DFT results

## ZrFePdSi2 (I-4m2)
GGA-PBE results
lattice constant a: 3.859 Å
lattice constant c: 9.967 Å
density: 6.927 g/cm³
mean distance to the nearest neighbour: 2.461 Å

## ordered SrGa1.5Al2.5 (P2), at 1 GPa
GGA-PBEsol results
lattice constant a: 6.174 Å
lattice constant b: 6.192 Å
lattice constant c: 6.276 Å
density: 4.104 g/cm³
mean distance to the nearest neighbour: 2.728 Å
shortest distance from Sr to its first shell of neighbours: 3.291 Å

## Tl3InGa2C3 (P-62m)
GGA-PBEsol results
lattice constant a: 6.102 Å
lattice constant c: 5.211 Å
density: 8.928 g/cm³
mean distance to the nearest neighbour: 2.386 Å

## ordered InSe0.5S0.5 (R3m)
PBE+D3(BJ) results
lattice constant a: 3.960 Å
lattice constant c: 24.54 Å
density: 5.094 g/cm³
mean distance to the nearest neighbour: 2.598 Å
shortest distance from S to its first shell of neighbours: 2.555 Å
longest distance from S to its first shell of neighbours: 2.555 Å

## ordered Zr0.5Ti0.5N (P-6m2), +1.5% biaxial strain in the (0001) plane
GGA-PBEsol results
lattice constant a: 3.094 Å
lattice constant c: 5.224 Å
density: 6.408 g/cm³
mean distance to the nearest neighbour: 2.195 Å
shortest distance from N to its first shell of neighbours: 2.176 Å
longest distance from N to its first shell of neighbours: 2.251 Å

## ordered Sn0.25Si0.75S2 (C2)
GGA-PBE results
lattice constant a: 8.157 Å
lattice constant b: 8.947 Å
lattice constant c: 8.205 Å
density: 2.548 g/cm³
mean distance to the nearest neighbour: 2.174 Å
β of the conventional cell: 90.11 °

## TiBi2AlO6 (R-3), -1.2% biaxial strain in the (0001) plane
GGA-PBEsol results
lattice constant a: 5.474 Å
lattice constant c: 13.04 Å
density: 8.665 g/cm³
mean distance to the nearest neighbour: 2.016 Å
shortest distance from Ti to its first shell of neighbours: 1.988 Å
longest distance from Ti to its first shell of neighbours: 1.988 Å

## PdNiSi2 (P21/m), +0.5% biaxial strain in the (001) plane
GGA-PBEsol results
lattice constant a: 5.348 Å
lattice constant b: 3.433 Å
lattice constant c: 5.789 Å
density: 6.915 g/cm³
mean distance to the nearest neighbour: 2.328 Å
shortest distance from Pd to its first shell of neighbours: 2.430 Å

## AuCuPd (P2/m)
GGA-PBEsol results
lattice constant a: 4.561 Å
lattice constant b: 2.899 Å
lattice constant c: 6.613 Å
density: 14.04 g/cm³
mean distance to the nearest neighbour: 2.593 Å
β of the conventional cell: 97.11 °

## Cs2TiF6 (P-3m1), -1.2% uniaxial strain along [1-100]
r²SCAN results
lattice constant a: 6.157 Å
lattice constant c: 4.974 Å
density: 4.313 g/cm³
mean distance to the nearest neighbour: 2.157 Å
shortest distance from F to its first shell of neighbours: 1.883 Å
longest distance from F to its first shell of neighbours: 1.884 Å
observed: unstrained Cs2TiF6 (P-3m1): density 4.1 g/cm³; unstrained Cs2TiF6 (hexagonal, P-3m1): a = 6.15, c = 4.96 Å (X-ray diffraction)

## Cu3TeS3Cl (R3m)
GGA-PBEsol results
lattice constant a: 7.278 Å
lattice constant c: 10.14 Å
density: 4.819 g/cm³
mean distance to the nearest neighbour: 2.293 Å
shortest distance from Cl to its first shell of neighbours: 2.428 Å
longest distance from Cl to its first shell of neighbours: 2.428 Å
observed: a = 7.35, c = 10.387 Å (diffraction)

## D022 TaPd3 (I4/mmm)
GGA-PBEsol results
lattice constant a: 3.875 Å
lattice constant c: 7.952 Å
density: 13.91 g/cm³
mean distance to the nearest neighbour: 2.740 Å
observed: a = 3.89 Å (TiAl3 type (DO22))

## Ru3RhCo2Al6 (Cm), -2.4% biaxial strain in the (001) plane
GGA-PBEsol results
lattice constant a: 8.109 Å
lattice constant b: 5.705 Å
lattice constant c: 6.643 Å
density: 7.797 g/cm³
mean distance to the nearest neighbour: 2.461 Å
shortest distance from Co to its first shell of neighbours: 2.464 Å

## AlBAsSb (R3m), +0.75% biaxial strain in the (0001) plane
r²SCAN results
lattice constant a: 3.899 Å
lattice constant c: 19.60 Å
density: 4.525 g/cm³
mean distance to the nearest neighbour: 2.335 Å
shortest distance from B to its first shell of neighbours: 2.277 Å
longest distance from B to its first shell of neighbours: 2.335 Å

## BaRu2As2 (I4/mmm), at 20 GPa
GGA-PBEsol results
lattice constant a: 4.075 Å
lattice constant c: 10.41 Å
density: 9.400 g/cm³
mean distance to the nearest neighbour: 2.534 Å

## As2Se3, freestanding sheet, -2.4% uniaxial strain along a shortest lattice vector
DFT-LDA results
lattice constant a: 3.600 Å
lattice constant b: 9.350 Å
mean distance to the nearest neighbour: 2.493 Å
height between the outermost atoms: 5.671 Å
shortest distance from Se to its first shell of neighbours: 2.421 Å
longest distance from Se to its first shell of neighbours: 2.979 Å